| compound | symmetry | system | expt. | functional | remark | highest Γ-point phonon frequency [1/cm] |
|---|---|---|---|---|---|---|
| zinc-blende GaN | F-43m | +1.5% uniaxial strain along [111], other dimensions held | unstrained GaN (F-43m): highest zone-centre phonon 552 cm⁻¹ | PBEsol | without LO-TO splitting | 526 |
| BaCsI<sub>3</sub> | #221 | - | - | AM05 | without LO-TO splitting | 134 |
| Hf<sub>2</sub>N | #136 | (001) plane strained biaxially by +3.6%, remaining dimensions unchanged | - | PBEsol | without LO-TO splitting | 527 |
| VTi | #65 | - | - | LDA | without LO-TO splitting | 184 |
| Ca<sub>2</sub>Mg<sub>4</sub>AsBi<sub>3</sub> | #8 | - | - | PBE | without LO-TO splitting | 273 |
| Zr<sub>2</sub>SnO<sub>6</sub> | #5 | - | - | PBEsol | without LO-TO splitting | 912 |
| Al<sub>3</sub>CuRh | #164 | - | - | SevenNet-l3i5 (machine-learned potential) | without LO-TO splitting | 367 |
| NbYO<sub>4</sub> | #13 | under biaxial strain of -2% in the (010) plane | unstrained NbYO4 (M fergusonite (monoclinic), C2/c): highest zone-centre phonon 815 cm⁻¹ (powder, Raman-active modes only, Raman spectroscopy) | PBEsol | without LO-TO splitting | 813 |
| In4PAs2Sb | Pm | - | - | MACE-MPA-0 (machine-learned potential) | without LO-TO splitting | 281 |
| ordered Hf<sub>0.5</sub>Ti<sub>0.5</sub>S<sub>2</sub> | #164 | uniaxially strained by +2.4% along [0001], zero transverse strain | - | r²SCAN+rVV10 | without LO-TO splitting | 366 |
| zinc-blende CdS | F-43m | - | CdS (F-43m): highest zone-centre phonon 246 cm⁻¹ (film, 4.1 nm, 100 K, in situ resonant Raman) | PBE | without LO-TO splitting | 216 |
| ordered GaTe<sub>0.5</sub>Se<sub>0.5</sub> | #187 | under 4 GPa pressure | - | r²SCAN+D3(BJ) | without LO-TO splitting | 318 |
| AlBP<sub>2</sub> | #160 | - | - | MACE-MPA-0 (machine-learned potential) | without LO-TO splitting | 509 |
| Cs<sub>2</sub>Mg<sub>2</sub>SbBi | #99 | - | - | PBE | without LO-TO splitting | 238 |
| LiInO | #111 | - | - | MACE-MPA-0 (machine-learned potential) | without LO-TO splitting | 740 |
| rock-salt PbS | - | - | highest zone-centre phonon 65.04 cm⁻¹ (300 K, zone-centre TO phonon) | r2SCAN | without LO-TO splitting | 65 |